Formula & Space group & Method & Result & experiment \\
\hline
wurtzite LiCl & - & DFT-HSE06 & theoretical minimum direct band gap 7.35 eV & LiCl (Fm-3m): band gap 9.4 eV \\
BeGa2Se4 & I-4 & DFT-HSE06 & theoretical minimum direct band gap 2.87 eV & - \\
NiCN2 & P63/mmc & DFT-HSE06 & theoretical minimum direct band gap 3.64 eV & - \\
NaAlSe2 & I4/mcm & DFT-HSE06 & theoretical minimum direct band gap 3.50 eV; mass per unit volume 3.73 g cm⁻³; energy relative to competing phases 28 meV per atom & - \\
Ba2LaSbO6 & Fm-3m & DFT-HSE06 & theoretical minimum direct band gap 5.91 eV; mass per unit volume 6.49 g cm⁻³ & - \\
RbMn2AsS & I4mm & DFT-HSE06 & theoretical minimum direct band gap 1.79 eV & - \\
Ag2PtBr6 & R-3 & DFT-HSE06 & theoretical minimum direct band gap 2.17 eV & - \\
ZnAl2SiP4 & I-4 & DFT-HSE06 & theoretical minimum direct band gap 2.02 eV & - \\